formula; symmetry; case; method; remark; result; experiment
TiZr5N5; C2/m; -; PET-OMAD-S (machine-learned potential); -; "Voigt–Reuss–Hill shear modulus 106.3 GPa; VRH Young's modulus 272.2 GPa; Poisson's ratio νH in the Hill approximation 0.281; longitudinal sound velocity vl (polycrystalline) 7.068 km s⁻¹; vt (polycrystal) 3.902 km s⁻¹; Debye temperature derived from elastic moduli 559.0 K"; -
Nb6FeSb2; P-62m; -; MACE-MPA-0 (machine-learned potential); -; "Voigt–Reuss–Hill shear modulus 49.72 GPa; VRH Young's modulus 136.7 GPa; C11 258.1 GPa; C12 177.0 GPa; C13 145.8 GPa; C33 210.8 GPa"; -
MgTiN2; R-3m; -; GGA-PBEsol; -; "Voigt–Reuss–Hill shear modulus 163.9 GPa; VRH Young's modulus 391.3 GPa; C11 482.6 GPa; C12 104.6 GPa; C13 80.32 GPa"; -
V2W4C3N3; P3m1; -; PET-OMat-S (machine-learned potential); -; "Voigt–Reuss–Hill shear modulus 207.9 GPa; VRH Young's modulus 519.9 GPa; C11 634.6 GPa; C12 192.3 GPa; C13 180.5 GPa; C33 755.1 GPa"; -
TlCoF6; R-3; -; PET-OMat-S (machine-learned potential); -; "Voigt–Reuss–Hill shear modulus 22.11 GPa; VRH Young's modulus 50.66 GPa; C11 44.79 GPa; C12 -2.38 GPa; C13 21.43 GPa; C33 67.43 GPa"; -
TiMoNiRu5; Pmm2; -; PET-OMat-S (machine-learned potential); -; "Voigt–Reuss–Hill shear modulus 114.5 GPa; VRH Young's modulus 296.8 GPa; Poisson's ratio νH in the Hill approximation 0.296; longitudinal sound velocity vl (polycrystalline) 6.119 km s⁻¹; vt (polycrystal) 3.293 km s⁻¹; Debye temperature derived from elastic moduli 455.1 K"; -
CsMnO2; Fd-3m; -; MACE-MPA-0 (machine-learned potential); -; "Voigt–Reuss–Hill shear modulus 12.10 GPa; VRH Young's modulus 34.08 GPa; C11 65.94 GPa; C12 59.82 GPa; C44 27.37 GPa; Poisson's ratio νH in the Hill approximation 0.408"; -
Sr2PbSb2; Cmc2_1; -; MACE-MPA-0 (machine-learned potential); -; "Voigt–Reuss–Hill shear modulus 13.48 GPa; VRH Young's modulus 35.04 GPa; Poisson's ratio νH in the Hill approximation 0.299; longitudinal sound velocity vl (polycrystalline) 2.870 km s⁻¹; vt (polycrystal) 1.536 km s⁻¹; Debye temperature derived from elastic moduli 154.1 K"; -
CaN6; P2_1/m; -; r2SCAN meta-GGA; doubtful: the cell is unstable against strain in DFT; "Voigt–Reuss–Hill shear modulus 11.96 GPa; VRH Young's modulus 32.59 GPa; Poisson's ratio νH in the Hill approximation 0.363; longitudinal sound velocity vl (polycrystalline) 4.941 km s⁻¹; vt (polycrystal) 2.292 km s⁻¹; Debye temperature derived from elastic moduli 327.4 K"; -
Fe6IrGa; R-3m; -; PET-OMat-S (machine-learned potential); -; "Voigt–Reuss–Hill shear modulus 64.48 GPa; VRH Young's modulus 168.0 GPa; C11 266.8 GPa; C12 90.39 GPa; C13 68.75 GPa; C33 288.0 GPa"; -
C6H6GaIO2; P-1; -; rVV10; -; "Voigt–Reuss–Hill shear modulus 4.99 GPa; VRH Young's modulus 13.14 GPa; Poisson's ratio νH in the Hill approximation 0.318"; -
Zr4HfSiN2; P-6m2; -; SevenNet-0 (machine-learned potential); -; "Voigt–Reuss–Hill shear modulus 33.63 GPa; VRH Young's modulus 92.77 GPa; C11 180.2 GPa; C12 107.4 GPa; C13 105.3 GPa; C33 157.3 GPa"; -
Sc2Rh4CdAl; P4/mmm; same cell size and shape as Sc2Rh4TlAl; MACE-MPA-0 (machine-learned potential); -; "Voigt–Reuss–Hill shear modulus 61.56 GPa; VRH Young's modulus 161.1 GPa; C11 234.4 GPa; C12 81.85 GPa; C13 118.3 GPa; C33 164.9 GPa"; -
Sr2AlNbO6; Fm-3m; -; BEEF-vdW; -; "Voigt–Reuss–Hill shear modulus 103.8 GPa; VRH Young's modulus 256.9 GPa; C11 276.5 GPa; C12 106.4 GPa; C44 118.6 GPa"; -
barium carbide (BaC2); C2/c; -; GGA-PBEsol; -; "Voigt–Reuss–Hill shear modulus 8.46 GPa; VRH Young's modulus 23.85 GPa; Poisson's ratio νH in the Hill approximation 0.410; longitudinal sound velocity vl (polycrystalline) 3.738 km s⁻¹; vt (polycrystal) 1.461 km s⁻¹"; -
Pt4FeZn3; I4/mmm; -; SevenNet-l3i5 (machine-learned potential); -; "Voigt–Reuss–Hill shear modulus 43.41 GPa; VRH Young's modulus 120.8 GPa; C11 234.8 GPa; C12 159.6 GPa; C13 161.1 GPa; C33 228.4 GPa"; -
MgHf3N4; I4/mmm; -; MACE-MPA-0 (machine-learned potential); -; "Voigt–Reuss–Hill shear modulus 138.8 GPa; VRH Young's modulus 348.0 GPa; C11 435.3 GPa; C12 139.1 GPa; C13 139.3 GPa; C33 407.7 GPa"; -
Ge4Sn2Te3Se3; C2/m; -; PET-OMat-S (machine-learned potential); -; "Voigt–Reuss–Hill shear modulus 21.50 GPa; VRH Young's modulus 51.25 GPa; Poisson's ratio νH in the Hill approximation 0.192; longitudinal sound velocity vl (polycrystalline) 3.120 km s⁻¹; vt (polycrystal) 1.926 km s⁻¹; Debye temperature derived from elastic moduli 209.8 K"; -
calcium stannate (CaSnO3); R-3; -; r2SCAN meta-GGA; -; "Voigt–Reuss–Hill shear modulus 61.70 GPa; VRH Young's modulus 161.1 GPa; C11 253.7 GPa; C12 127.4 GPa; C13 82.02 GPa"; CaSnO3 (Pnma): shear modulus = 88 GPa (powder, ultrasonic interferometry)
HfPd6Ag; Cmmm; ordered, space group Cmmm; PET-OMat-S (machine-learned potential); -; "Voigt–Reuss–Hill shear modulus 53.31 GPa; VRH Young's modulus 143.4 GPa; ω_max(Γ) of the simulation cell 198.3 1/cm; energy relative to the ordered P4/mmm structure 14.74 meV/atom; Poisson's ratio νH in the Hill approximation 0.345; longitudinal sound velocity vl (polycrystalline) 4.334 km s⁻¹"; -
cesium hexafluorouranate(V) (CsUF6); R-3; -; r2SCAN meta-GGA; doubtful; "Voigt–Reuss–Hill shear modulus 6.78 GPa; VRH Young's modulus 17.52 GPa; C11 33.61 GPa; C12 9.79 GPa; C13 2.72 GPa; C33 30.30 GPa"; -
Fr3RbBrCl3; Amm2; -; GGA-PBEsol; -; "Voigt–Reuss–Hill shear modulus 6.30 GPa; VRH Young's modulus 16.47 GPa; median photon energy hν for optical transitions 9.687 eV; Poisson's ratio νH in the Hill approximation 0.307; longitudinal sound velocity vl (polycrystalline) 2.225 km s⁻¹"; -
CuHgInTe3; Cm; -; MACE-MPA-0 (machine-learned potential); -; "Voigt–Reuss–Hill shear modulus 15.35 GPa; VRH Young's modulus 40.87 GPa; Poisson's ratio νH in the Hill approximation 0.332; longitudinal sound velocity vl (polycrystalline) 3.096 km s⁻¹; vt (polycrystal) 1.554 km s⁻¹; Debye temperature derived from elastic moduli 161.5 K"; -
Sc2CrPt9; P4/mmm; -; PET-OMat-S (machine-learned potential); -; "Voigt–Reuss–Hill shear modulus 86.81 GPa; VRH Young's modulus 226.6 GPa; C11 270.7 GPa; C12 157.1 GPa; C13 152.8 GPa; C33 276.0 GPa"; -